DFT results

cubic ZrRu2Zn [Fm-3m, no. 225] / r²SCAN, for the best-conducting or the mean polarisation / energy of the first plasmon for the polarisation of highest conductivity or averaged over polarisations 14.64 eV
cubic Na2CoInH6 [Fm-3m, no. 225] / DFT-r2SCAN / formation energy per atom -0.10 eV per atom
trigonal LaScCd2In2 [P3m1, no. 156] / DFT-PBEsol / formation energy per atom -0.44 eV per atom
Cu2MnAl Heusler alloy [Fm-3m, no. 225] / DFT-r2SCAN / magnetic moment 0.94 μB/atom [measured: saturation moment per atom = 0.95 μB (moment per Mn)]
Rb2Pb2O3 [I213] / DFT-HSE06 / calculated lowest direct bandgap 2.57 eV / bandgap calculated with spin–orbit coupling (SOC) 1.89 eV
orthorhombic SrLaCuS3 [Pnma, no. 62] / DFT-HSE06 / formation energy per atom -1.92 eV per atom
monoclinic RhSe3 [C2/m, no. 12] / r²SCAN+D4 / resistivity–mean free path product along the least favorable axis 254.9 10⁻¹⁶ Ω m² / maximum-to-median ratio of the three principal plasma frequencies 1.3
Li2BeH4 [I-4] / r²SCAN+rVV10 / formation energy per atom -0.30 eV per atom